Computed values

compound & space group & system & experiment & method & average volume per atom [Å^3/atom] \\
\hline
zinc-blende HgSe & F-43m & - & volume 27.98 Å³/atom (diffraction) & SCAN & 29 \\
hexagonal SrNi2Ag3 & P6/mmm & - & - & MACE-MPA-0 (machine-learned potential) & 19 \\
trigonal HgZnSeTe & P3m1 & - & - & DFT (PBEsol) & 28 \\
SrZrZn4Sb4 & P2/m & - & - & PET-OMat-S (machine-learned potential) & 26 \\
orthorhombic TlInAsBr & Fmmm & +1.5% biaxial strain in the (001) plane & - & DFT (PBE) & 32 \\
LiAgIn2Se4 & I-4 & - & - & DFT (PBE) & 28 \\
orthorhombic SnC2O6 & C222 & - & - & SevenNet-0 (machine-learned potential) & 11 \\
B2 TiRu & - & +1% uniaxial strain along [001] & unstrained TiRu (Pm-3m): volume 14.47 Å³/atom (diffraction) & DFT (PBE) & 15 \\
Ge3Si5 & Cm & at 8 GPa & - & GFN1-xTB (tight binding) & 21 \\
cubic Al4SbAs3 & P-43m & -3% uniaxial strain along [001] & - & DFT (PBE) & 25 \\
rhombohedral PdNi3 & R-3m & - & - & EAM (force field) & 12 \\
CaGa4 & I4/mmm & - & - & DFT (PBE) & 21 \\